DFT results

| formula | symmetry | system | measured | method | remark | result |
|---|---|---|---|---|---|---|
| Ta3TeI4Br3 | P3m1 | no spin | - | HSE06+D3 | - | calculated smallest direct gap 1.27 eV; crystal density 7.63 g/cc |
| rock-salt GaN | - | - | GaN (P63mc): band gap = 3.39 eV (300 K) | evGW0 from r2SCAN | - | Eg^dir (evGW₀) 4.30 eV |
| ordered Bi2Te1.5S1.5 | R3m, rhombohedral | - | - | r2SCAN+rVV10 | - | ΔEf -0.4 eV atom⁻¹ |
| Ir3Fe4 | C2/m, monoclinic | - | - | r²SCAN | - | mean formation energy of a set of vacancies 1.43 eV |
| (101)-oriented orthorhombic SnSrO3 surface | Pnma, orthorhombic | - | - | r²SCAN | - | surface energy γ 1.3 J/m² |
| Al3AgSb2Te2 | P-4m2, tetragonal | elements: metals | - | r²SCAN | - | minimum swap energy ΔE_swap over pairs of unlike atoms 0.89 eV |
| Y3GaO6 | Cmc21 | - | - | r²SCAN | - | ΔEf -3.5 eV atom⁻¹ |
| SnZr3O7 | P2_1, monoclinic | - | - | r²SCAN | - | shear modulus of elasticity 51 GPa; E-modulus 137 GPa |
| InMo3S3 | P63/m | (11-20) surface | - | r²SCAN | - | surface energy γ 0.2 J/m² |
| (103)-oriented AlMg2CuSe4 surface | I-42m, tetragonal | - | - | r2SCAN+rVV10 | - | surface energy γ 0.7 J/m² |
| VHfAs | I4/mmm, tetragonal | - | - | r²SCAN | - | maximum atomic magnetic moment μ_max 0.94 Bohr magnetons; magnetisation μ0M 0.00 T; absolute spin polarisation at the Fermi level 0.00 %; ferromagnetic stabilization energy relative to the lowest competing magnetic order -19 meV per magnetic atom |
| W3Ti | Fm-3m, cubic | P_{i} defect | - | r²SCAN | - | binding energy Eb of one inserted P atom -2.33 eV; relaxation volume of one P interstitial 19.2 Å³; net spin moment change of the simulation cell after inserting one phosphorus atom 0.00 Bohr magnetons |
| GaGdO3 | Pnma, orthorhombic | - | - | HSE06 | - | calculated smallest direct gap 5.85 eV |
| Ru2Gd2O7 | Fd-3m, cubic | - | - | r²SCAN | - | ΔEf -2.4 eV atom⁻¹ |
| PdV2O6 | P-1 | - | - | r2SCAN+U | - | ΔEf -1.9 eV atom⁻¹ |
| (110)-oriented Al2MgGeN4 surface | I-42m, tetragonal | - | - | r2SCAN+rVV10 | from the mean of two faces 0.8 eV apart | electron affinity (semilocal DFT) 2.23 eV; semilocal ionization energy 6.18 eV |
| (10-13)-oriented Co3Ta2Si surface | P6_3/mmc, hexagonal | - | - | r²SCAN | - | surface energy γ 2.9 J/m² |
| Sc4SiN3 | P6_3/mmc, hexagonal | - | - | r²SCAN | - | shear modulus of elasticity 124 GPa; E-modulus 298 GPa |
| DyCrB2O6 | R-3, rhombohedral | - | - | r2SCAN+U | - | shear modulus of elasticity 79 GPa; E-modulus 208 GPa |
| Cd2Si2AsP3 | C2 | - | - | r2SCAN+rVV10 | - | crystal density 4.31 g/cc; decomposition energy (negative if stable) 3 meV/atom; E_coh per atom 3.51 eV atom⁻¹ |
| Li2NiSn3O8 | R-3m | - | - | r2SCAN+U | - | bulk modulus B 114 GPa |
| (211)-oriented ZnIrZr2 surface | Fm-3m, cubic | - | - | r²SCAN | - | surface energy γ 1.5 J/m² |
| CdAuTb | P-62m, hexagonal | pair: Au Cd | - | PET-OMat scaled to r2SCAN, in a cluster expansion on structures that the potential relaxed and DFT didn't | - | order–disorder temperature TOD from a cluster expansion fitted to ML-potential energies and scaled to DFT 2140 K; proportion of anti-site defects at 1000 K (MLIP-based CE, DFT-scaled) 8.2 %; chemical ordering energy from a cluster expansion fitted to a machine-learning potential and rescaled to DFT 106 meV/atom |
| TaTiSbO6 | P-1, triclinic | - | - | r²SCAN | - | ΔEf -2.7 eV atom⁻¹ |
| calcite-type GaBO3 | R-3c | (10-14) surface | - | r2SCAN+rVV10 | - | electron affinity (semilocal DFT) 3.44 eV; semilocal ionization energy 8.50 eV |
| zinc-blende CdTe | F-43m | no spin | CdTe (F-43m): volume = 34.01 Å³/atom (diffraction) | r2SCAN+rVV10 | - | V/N 35 Å3/atom |
| AlGePo | R-3m, rhombohedral | - | - | HSE06 | - | calculated energy gap 0.6 eV |
| CuAg2AsS4 | I-4, tetragonal | - | - | HSE06 | - | calculated smallest direct gap 1.34 eV; calculated Eg^SOC 1.33 eV |
| HfPd4In3 | I4/mmm | - | - | r²SCAN | - | bulk modulus B 141 GPa |
| Cd2K2O3 | P2_1/c, monoclinic | - | - | r²SCAN | - | bulk modulus B 54 GPa |
| columbite-type V2MgO6 | Pbcn, orthorhombic | - | - | r²SCAN | - | ε_inf 5.60; minimum optical phonon frequency at q = 0 75 cm⁻¹; frequency of the highest optical mode at the Γ point (LO–TO splitting included) 957 cm⁻¹ |
| Cu2C3S3 | P-1 | (100) surface | - | r²SCAN | - | surface energy γ 0.3 J/m² |